Computed values

1. Cu3Au-type Ir3Nb, +1% [110] uniaxial strain: rev-vdW-DF2 volume 15.1 Å³/atom; vs experimental value: unstrained Ir3Nb (Pm-3m): volume 14.75 Å³/atom (diffraction)
2. Rh-Sn-Pb compound Rh2Sn3Pb (Fmm2): r2SCAN-L density of states within about 0.2 eV of the Fermi level 0.440 states/eV per atom
3. Ti-Ru-Ag compound Ti4Ru3Ag (Pmmm): PET-OMat-S (machine-learned potential) lowest optical phonon at the zone centre (negative if imaginary) 65.45 cm⁻¹
4. Mg-Ti-Ru-Ir compound MgTiRuIr (F-43m), (111) in-plane biaxial strain of +1%: r2SCAN calculated band gap 0.00 eV
5. Zn2Mg2S3Te (R3m): BLYP lowest optical phonon at the zone centre (negative if imaginary) 26.25 cm⁻¹
6. barium aluminum fluoride (BaAlF6) (Fm-3m): r2SCAN formation energy -3.36 eV/atom
7. NaNO2 (Imm2): PBEsol (remark: without LO-TO splitting) highest zone-center phonon frequency 1343 cm-1; vs experimental value: highest zone-centre phonon 1327 cm⁻¹ (powder, Raman)
8. cesium potassium indium iodide (Cs2KInI4) (P2/m): r2SCAN mean electron effective mass 0.57 m_e